Simulation summary

At the rVV10 level, PdGa2S4 (space group C2/m) shows a cell volume per atom of 21.3 Å^3/atom.

According to PBEsol, pyrite-type GeN2 has a cell volume per atom of 8.6 Å^3/atom.

According to r2SCAN+D4, RbSrCaO6I (space group R3) has a cell volume per atom of 16.0 Å^3/atom.

Experiment gives PbO (P4/nmm) a volume of 19.83 Å³/atom (295 K, diffraction). According to PBEsol, PbO (space group P63/mmc) has a cell volume per atom of 17.5 Å^3/atom.

According to PET-MAD-S 1.6 (machine-learned potential), TaNbWC2 (space group P2/m) has a cell volume per atom of 12.4 Å^3/atom.

According to PBEsol+D3(BJ), Cs2Li2SnO4 (space group C2/m) has a cell volume per atom of 14.3 Å^3/atom.

According to r2SCAN, Ca4Pt2FeNiN2 (space group I4/mmm) (biaxial ε∥ = +0.8%, (001) plane) has a cell volume per atom of 17.8 Å^3/atom.

At the r2SCAN level, Cu2CdSiS2Te2 (space group Fmm2) shows a cell volume per atom of 23.3 Å^3/atom.

As measured, MgMoN2 (P63/mmc) at ambient pressure has a volume of 9.68 Å³/atom (298 K, diffraction). At the LDA level, rocksaline MgMoN2 (at 12 GPa) shows a cell volume per atom of 8.9 Å^3/atom.

According to PBEsol, MgInBi (space group F-43m) has a cell volume per atom of 28.7 Å^3/atom.

At the rVV10 level, FeGa2O4 (space group P-3m1) shows a cell volume per atom of 11.8 Å^3/atom.

In the lab, HfGe2 (Cmcm) shows a volume of 18.03 Å³/atom (diffraction). At the PBEsol level, HfGe2 (space group Fddd) shows a cell volume per atom of 17.2 Å^3/atom.

At the PET-OMat-S (machine-learned potential) level, LiAlS2 (space group P63/mmc) shows a cell volume per atom of 19.7 Å^3/atom.

At the PBEsol level, RuRh3 (space group Cmmm) shows a cell volume per atom of 13.5 Å^3/atom.

At the PBEsol level, ScYAuAg (space group F-43m) shows a cell volume per atom of 20.9 Å^3/atom.

According to r2SCAN, Cs2SrMg2S4 (space group C2/m) (biaxial ε∥ = +1.6%, (001) plane) has a cell volume per atom of 30.6 Å^3/atom.

According to r2SCAN, SnGe5Si2 (space group Cmm2) (biaxial ε∥ = +3%, (001) plane) has a cell volume per atom of 24.4 Å^3/atom.

At the LAK level, MoWGe4 (space group Cmmm) shows a cell volume per atom of 15.4 Å^3/atom.

According to r2SCAN, Hf4C2AsTe (space group P-6m2) has a cell volume per atom of 16.6 Å^3/atom.

When TeO2 (P41212) is measured, the volume is 14.66 Å³/atom (diffraction). At the SOGGA level, TeO2 (space group Fdd2) (remark: doubtful: it relaxed to a cell whose proportions differ from the given one's by over 8%) shows a cell volume per atom of 15.2 Å^3/atom.

According to MACE-MPA-0 (machine-learned potential), Ge2Si (space group Imma) has a cell volume per atom of 22.3 Å^3/atom.

At the PBEsol level, InPS3 (space group Immm) shows a cell volume per atom of 22.6 Å^3/atom.

According to HSE06, Fr2Cd2BrCl5 (space group Amm2) has a cell volume per atom of 33.7 Å^3/atom.

At the HSE12s level, NiZnGa (space group Amm2) shows a cell volume per atom of 14.9 Å^3/atom.